Calculated properties

InNbO4 (space group F-43m) was studied in DFT-PBEsol, where its atomic volume equals 29.3 A^3/atom. In experiments on InNbO4 (P2/c), the volume is 11.96 Å³/atom (diffraction).

Ba$_{10}$CaLa (space group I4/mmm, tetragonal) was studied in mBEEF, where its atomic volume equals 61.6 A^3/atom.

Within DFT-HSE06, Al3NP2 (space group Imm2) (at 20 GPa) is found to have an atomic volume of 14.4 A^3/atom.

Within HISS, Mo$_{2}$NiRh (space group Cmmm, orthorhombic) is found to have an atomic volume of 13.4 A^3/atom.

AlBP2 (space group P-4m2) (at 12 GPa) was studied in DFT-r2SCAN, where its atomic volume equals 14.5 A^3/atom.

Within HSEsol, InPd (space group P6/mmm, hexagonal) is found to have an atomic volume of 19.7 A^3/atom.

Within MACE-MPA-0 (machine-learned potential), Au$_{2}$Ba$_{2}$Sn (space group Immm, orthorhombic) (-1.5% (100) biaxial strain) is found to have an atomic volume of 30.9 A^3/atom.

Mo6RhAl (space group Pm-3) was studied in PET-MAD-S 1.6 (machine-learned potential), where its atomic volume equals 15.1 A^3/atom.

Within r2SCAN+rVV10, Sc6Co4NiPd (space group I4/mmm) is found to have an atomic volume of 15.8 A^3/atom.

O$_{8}$TiZr$_{3}$ (space group P$\bar{4}$3m, cubic) was studied in r2SCAN+D3(BJ)-ATM, where its atomic volume equals 10.8 A^3/atom.

Within PET-MAD-S 1.6 (machine-learned potential), Sc3RhZn2 (space group P4/mmm) is found to have an atomic volume of 17.9 A^3/atom.

CNbTa (space group Fmmm, orthorhombic) was studied in HISS+SOC, where its atomic volume equals 12.7 A^3/atom.